{"compound": "Ga2SeTe2", "space_group": "Cm, #8", "method": "DFT (r2SCAN)", "volume per atom [Å3/atom]": 30.2}
{"compound": "HfGeO4 (hafnium germanate)", "space_group": "P4/nbm, #125", "method": "DFT (PBEsol)", "volume per atom [Å3/atom]": 10.1, "measured": "HfGeO4 (I41/a): volume = 10.34 Å³/atom (diffraction)"}
{"compound": "Ti2CSb", "space_group": "R-3m, #166", "method": "DFT (PBEsol)", "volume per atom [Å3/atom]": 14.8}
{"compound": "MgSe", "space_group": "I-43m", "method": "DFT (LDA)", "volume per atom [Å3/atom]": 31.9}
{"compound": "SrAg2TeS", "space_group": "Cmcm, #63", "method": "BEEF-vdW", "volume per atom [Å3/atom]": 27.3}
{"compound": "Cd4S3Se", "space_group": "Cm", "method": "DFT (r2SCAN)", "volume per atom [Å3/atom]": 26.3}
{"compound": "IrCo2Pt", "space_group": "P4/nmm, #129", "method": "DFT (PBEsol)", "volume per atom [Å3/atom]": 12.6}
{"compound": "CdTiAlGa", "space_group": "Pmm2", "method": "DFT (r2SCAN)", "volume per atom [Å3/atom]": 16.7}
{"compound": "Nb3Te2", "space_group": "Fmmm", "method": "rev-vdW-DF2", "volume per atom [Å3/atom]": 22.3}
{"compound": "Ti2VPt", "space_group": "Ama2, #40", "method": "hybrid DFT (HSE06)", "volume per atom [Å3/atom]": 14.9}
{"compound": "In6N2AsPSb2", "space_group": "Cm, #8", "method": "hybrid DFT (HSE06)", "volume per atom [Å3/atom]": 25.2}
{"compound": "ScAgGa", "space_group": "Immm, #71", "method": "DFT (PBEsol)", "volume per atom [Å3/atom]": 17.9}
{"compound": "LaMn3Rh3P4", "space_group": "P-6m2, #187", "method": "DFT (PBEsol)", "volume per atom [Å3/atom]": 13.3}
{"compound": "Ga3NP2", "space_group": "I-4m2", "method": "PET-OMat-S (machine-learned potential)", "volume per atom [Å3/atom]": 17.5}
{"compound": "Ba2ZnBi2", "space_group": "Ibam", "method": "DFT (PBEsol)", "volume per atom [Å3/atom]": 36.4, "measured": "volume = 36.96 Å³/atom (200 K, diffraction)"}
{"compound": "SnAsTe3", "space_group": "P21/m, #11", "method": "DFT (r2SCAN)", "volume per atom [Å3/atom]": 32.4}
{"compound": "BaAgPdZn2", "space_group": "F222", "method": "SevenNet-0 (machine-learned potential)", "remark": "doubtful", "volume per atom [Å3/atom]": 23.2}
{"compound": "Ca2MgCo2", "space_group": "C2/m, #12", "method": "DFT (r2SCAN)", "remark": "doubtful: it relaxed to a cell whose proportions differ from the given one's by over 8%", "volume per atom [Å3/atom]": 21.8}
{"compound": "Hf3TiS4Se4", "space_group": "Pm, #6", "method": "r2SCAN+D3(BJ)", "volume per atom [Å3/atom]": 23.1}
{"compound": "Ni4Cu3", "space_group": "I4/mmm, #139", "method": "MACE-MPA-0 (machine-learned potential)", "volume per atom [Å3/atom]": 11.4}
{"compound": "MgLa4Ag2Cu", "space_group": "C2/m, #12", "method": "hybrid DFT (HSE06)", "volume per atom [Å3/atom]": 28.2}
{"compound": "Zr3FeCu", "space_group": "C2/m, #12", "method": "PET-OMat-S (machine-learned potential)", "remark": "doubtful", "volume per atom [Å3/atom]": 18.7}
{"compound": "HfTi5CuTe2", "space_group": "Amm2, #38", "method": "DFT (r2SCAN)", "volume per atom [Å3/atom]": 18.2}
{"compound": "Sc3Rh2In3", "space_group": "P-62m, #189", "method": "PET-OMAD-S (machine-learned potential)", "volume per atom [Å3/atom]": 19.2}
{"compound": "CdZn4Te5", "space_group": "I-4, #82", "method": "PET-OMat-S (machine-learned potential)", "volume per atom [Å3/atom]": 30.8}
{"compound": "BaAu2Al3", "space_group": "C2/m", "method": "DFT (PBEsol)", "volume per atom [Å3/atom]": 22.0}
{"compound": "Ca3Mg4Sc", "space_group": "P4/mmm, #123", "method": "PET-OMAD-S (machine-learned potential)", "volume per atom [Å3/atom]": 27.9}
{"compound": "Y3WHf3N8", "space_group": "R-3m, #166", "method": "DFT (r2SCAN)", "volume per atom [Å3/atom]": 13.1}
{"compound": "anosovite-type tritantalum pentanitride", "method": "DFT (PBEsol)", "volume per atom [Å3/atom]": 12.7, "measured": "volume = 12.82 Å³/atom (diffraction)"}
{"compound": "Cs4Pb2Cl4IBr3", "space_group": "Amm2", "method": "PET-MAD-S 1.6 (machine-learned potential)", "volume per atom [Å3/atom]": 42.2}
{"compound": "Sr3CaZn4O8", "space_group": "Pm, #6", "method": "MACE-MPA-0 (machine-learned potential)", "volume per atom [Å3/atom]": 13.9}
{"compound": "chalcopyrite ZnGeSb2", "method": "mBEEF", "volume per atom [Å3/atom]": 28.5}